DFT results

1. rock-salt ZnO (Fm-3m): PBE+D3(BJ) density 6.827 g/cc, mean nearest-neighbor separation 2.147 Å, lattice constant a 4.294 Å, minimum Zn–neighbor distance d_min 2.147 Å [observed: density = 6.91 g/cm³ (rock salt), a = 4.28 Å (rock salt, high-pressure allotrope)]
2. monoclinic NbTiSi4 (C2/m, no. 12): DFT-LDA DOS within ~0.4 eV of EF 0.391 states/eV per atom
3. tetragonal Pb2HfSnO6 (P4/mmm, no. 123): GGA-PBE E_f -1.91 eV/atom
4. Si2GeSn (P3m1), +1.5% biaxial strain in the (0001) plane: GFN1-xTB (tight binding) (remark: without LO-TO splitting) highest Γ-point phonon frequency 370 cm-1
5. Ca2Ag3Ga3 (Pm): GGA-PBE minimum first-shell distance around Ca 3.155 Å, d_max from Ca to its first coordination shell 3.922 Å
6. α-Si3N4, -0.8% biaxial strain in the (0001) plane: MACE-MPA-0 (machine-learned potential) cell volume per atom 10.5 A^3/atom [observed: unstrained Si3N4 (P31c): volume = 10.49 Å³/atom (diffraction)]
7. fluorite-type CoSi2 (Fm-3m, no. 225): vdW-DF-cx (remark: without LO-TO splitting) highest Γ-point phonon frequency 352 cm-1
8. NiPS3, freestanding sheet: HSEsol (remark: not the ground state) largest single-site spin moment (m_max) 1.484 μB
9. tetragonal IrNiGeSi (P4mm, no. 99): GGA-PBE DOS within ~0.2 eV of EF 0.399 states/eV per atom, avg. Fermi velocity vF 4.718 10⁵ m/s
10. CoPS3 (C2/m): rev-vdW-DF2 average Co-site bond length (6 nearest neighbors) 2.295 Å
11. Ta2W2Se7Te (P1): GGA-PBE (remark: doubtful) DOS within ~0.4 eV of EF 0.482 states/eV per atom
12. rhombohedral Zr3Si3N8 (R3, no. 146): GGA-PBEsol elastic-constant Debye temperature TD 571.1 K
13. WMoSSe3 (P3m1): rVV10 cell volume per atom 20.7 A^3/atom
14. hexagonal Pd2Si, +1.2% uniaxial strain along [1-100]: r²SCAN strain averaged over the two transverse directions -0.528 %
15. orthorhombic Na2O (Pnma, no. 62): MACE-MPA-0 (machine-learned potential) E_f -1.24 eV/atom [observed: Na2O (Fm-3m): formation enthalpy = -415.9 kJ/mol (298 K)]
16. orthorhombic InSbPAs (Pmm2, no. 25): GGA-PBE (remark: doubtful: it relaxed to a cell whose proportions differ from the given one's by over 8%) minimum optical phonon frequency ω_min at the Γ point (imaginary modes negative) 59.34 cm-1
17. cubic Ga3Li (Pm-3m, no. 221), -1.6% biaxial strain in the (111) plane: DFT-LDA (remark: without LO-TO splitting) highest Γ-point phonon frequency 346 cm-1
18. SrY2Si2 (P4mm): GGA-PBE cell volume per atom 36.9 A^3/atom
19. monoclinic Fe5Ni (C2/m, no. 12), +1.2% uniaxial strain along [010]: MEAM (force field) cell volume per atom 11.7 A^3/atom
20. rhombohedral Ni3Fe (R-3m, no. 166): DFT-LDA DOS within ~0.2 eV of EF 1.367 states/eV per atom, avg. Fermi velocity vF 2.523 10⁵ m/s, spin polarization P close to the Fermi level -48.59 %, largest single-site spin moment (m_max) 2.173 μB [observed: Ni3Fe (phase not stated): ordered moment = 2.91 μB (for Fe)]
21. alpha-quartz SiO2, +2% biaxial strain in the (0001) plane: PBEsol+D3(BJ)-ATM minimum optical phonon frequency ω_min at the Γ point (imaginary modes negative) 118.0 cm-1, ε∞ (isotropic average) 2.495, static refractive index n(0) averaged over directions 1.580, birefringence Δn (ne − no) 0.004 [observed: unstrained SiO2 (quartz, P3121): refractive index = 1.544 (optical frequencies), size of the birefringence = 0.009 (amethyst quartz); unstrained SiO2 (α-quartz, P3121): electronic permittivity = 2.4]
22. monoclinic ordered WTiS3.5Se0.5 (Cm, no. 8): rev-vdW-DF2 E_f -1.12 eV/atom
23. rhombohedral PbBi2ZrO6 (R3, no. 146): MACE-MPA-0+D3(BJ) (machine-learned potential) elastic tensor component C44 25.48 GPa, Poisson's ratio (Hill) 0.390, longitudinal sound velocity vl (polycrystalline) 3.433 km/s, polycrystalline shear wave velocity 1.460 km/s, elastic-constant Debye temperature TD 195.0 K
24. 1T-PtSe2, -1% biaxial strain in the (0001) plane: vdW-DF-cx minimum optical phonon frequency ω_min at the Γ point (imaginary modes negative) 169.4 cm-1
25. trigonal GeGaSb3Te7 (P3m1, no. 156): DFT-LDA (remark: doubtful: it includes the strain energy of another functional's geometry) E_f -0.10 eV/atom
26. monoclinic SiSI2 (C2/m, no. 12): DFT-LDA DOS within ~0.2 eV of EF 0.430 states/eV per atom
27. rhombohedral MoFe (R-3m, no. 166): GGA-PBE (remark: not the ground state) E_f 0.32 eV/atom
28. tetragonal ordered AlSb0.5As0.5 (P-4m2, no. 115): GGA-PBEsol bulk modulus K 59 GPa
29. rhombohedral Zr3Ge3N8 (R3, no. 146): r²SCAN (remark: doubtful) direction-averaged hole mass mh (harmonic mean) 2.126 m0
30. trigonal SnCdHgSe3 (P3m1, no. 156): PET-OMat-S (machine-learned potential) (remark: without LO-TO splitting) highest Γ-point phonon frequency 164 cm-1
31. orthorhombic ordered YSc0.5In0.5N2 (Cccm, no. 66): DFT-LDA (remark: doubtful: it includes the strain energy of another functional's geometry) energy per atom referenced to the I-4m2 atomic arrangement -5.786 meV per atom
32. PtPb (P63/mmc): WC calculated bandgap energy 0.00 eV